First-principles data

compound & symmetry & case & functional & remark & cell volume per atom [Å³/atom] & measured \\
\hline
Ta2S5 & Pmm2 & - & MACE-MPA-0 (machine-learned potential) & - & 22.6 & - \\
rutile O$_{2}$Sn & - & - & PBEsol & - & 12.7 & volume = 11.92 Å³/atom (diffraction) \\
CdO$_{2}$Sn & P4/nmm, No. 129 & - & rVV10 & - & 17.1 & - \\
D022 Al$_{3}$Ta & - & +2% uniaxial strain along [001] & EAM (force field) & - & 16.9 & unstrained Al3Ta (I4/mmm): volume = 15.75 Å³/atom (293 K, diffraction) \\
Mg2GeSiO6 & Cc & - & PBE & - & 11.7 & - \\
Li2Ag4O3 & P-3m1 & - & LDA & - & 11.9 & - \\
Mg$_{6}$O$_{12}$SW & R$\bar{3}$, No. 148 & - & PET-OMAD-S (machine-learned potential) & - & 10.2 & - \\
B$_{2}$S$_{2}$Te & I4$_{1}$md, No. 109 & -2.4% uniaxial strain along [110] & PBE & - & 16.9 & - \\
AgNO$_{3}$ & R3c, No. 161 & -1% uniaxial strain along [0001] & MACE-MPA-0+D3(BJ) (machine-learned potential) & doubtful: it relaxed to a cell whose proportions differ from the given one's by over 8% & 12.9 & unstrained AgNO3 (Pbca): volume = 12.97 Å³/atom (diffraction) \\
Co$_{6}$Ta$_{7}$ μ phase & - & - & r2SCAN & - & 14.1 & - \\
ClCuMgP & I$\bar{4}$m2, No. 119 & - & PBE & - & 18.9 & - \\
Cd$_{3}$Ta & Pm$\bar{3}$m, No. 221 & - & PBEsol & - & 18.7 & - \\
GeO$_{4}$Zr & P2$_{1}$/m, No. 11 & +2% uniaxial strain along [010] & SevenNet-l3i5 (machine-learned potential) & - & 12.2 & unstrained GeO4Zr (I41/a): volume = 10.41 Å³/atom (diffraction) \\
Br$_{2}$Cr$_{2}$IP & Pmm2, No. 25 & spins alternating (010) planes & LDA & - & 22.5 & - \\
CsVTeO6 & Imma & - & PBE+U & - & 14.7 & - \\
NaCl-type BrK & - & - & PBE+D3(BJ) & - & 35.1 & volume = 35.69 Å³/atom (diffraction) \\